{"compound": "MgVO₂", "space_group": "C2/m", "system": "uniaxially strained by +1% along [100]", "method": "DFT-PBEsol", "average volume per atom [A^3/atom]": 9.3}
{"compound": "AgAlCOCl4", "space_group": "P-1", "method": "HSE06+D3(BJ)", "average volume per atom [A^3/atom]": 24.1}
{"compound": "Y₄GePTe₂", "space_group": "P2/m", "method": "DFT-PBEsol", "average volume per atom [A^3/atom]": 25.7}
{"compound": "Mo₂IrNi", "space_group": "Pmmm", "method": "DFT-r2SCAN", "average volume per atom [A^3/atom]": 13.9}
{"compound": "CaSnO3", "space_group": "R3c", "experiment": "CaSnO3 (Pm-3m): volume 10.97 Å³/atom (diffraction)", "method": "DFT-PBEsol", "average volume per atom [A^3/atom]": 12.7}
{"compound": "Ca₂Ru₂GaSi", "space_group": "P4mm", "method": "PET-MAD-S 1.6 (machine-learned potential)", "average volume per atom [A^3/atom]": 20.9}
{"compound": "CaIrSn", "space_group": "P4/nmm", "system": "(001) biaxial strain, ε = +3%", "method": "PET-OMat-S (machine-learned potential)", "average volume per atom [A^3/atom]": 24.5}
{"compound": "PdAl₂", "space_group": "Fm3̄m", "system": "(001) biaxial strain, ε = +3.6%", "method": "PET-MAD-S 1.6 (machine-learned potential)", "average volume per atom [A^3/atom]": 17.8}
{"compound": "Al₂Ga₃BP₆", "space_group": "Pmm2", "method": "DFT-PBEsol", "average volume per atom [A^3/atom]": 18.6}
{"compound": "AuSH", "space_group": "P1̄", "method": "rVV10", "remark": "doubtful: it relaxed to a cell whose proportions differ from the given one's by over 8%", "average volume per atom [A^3/atom]": 19.4}
{"compound": "RbKNaAs", "space_group": "P6₃mc", "method": "r²SCAN0", "average volume per atom [A^3/atom]": 33.9}
{"compound": "SrAlAgSn₂", "space_group": "I4̄m2", "method": "r²SCAN+D3(BJ)", "average volume per atom [A^3/atom]": 25.4}
{"compound": "Ta2NbSi2", "space_group": "P4/mbm", "method": "DFT-HSE06", "average volume per atom [A^3/atom]": 15.6}
{"compound": "Y3Sc2AlN6", "space_group": "Cmmm", "method": "DFT-HSE06", "average volume per atom [A^3/atom]": 12.7}
{"compound": "SrPtSi₂", "space_group": "R3̄m", "method": "PET-OMat-S (machine-learned potential)", "average volume per atom [A^3/atom]": 20.9}
{"compound": "Ru₂RhAl₃", "space_group": "P4/mmm", "method": "DFT-r2SCAN", "average volume per atom [A^3/atom]": 13.2}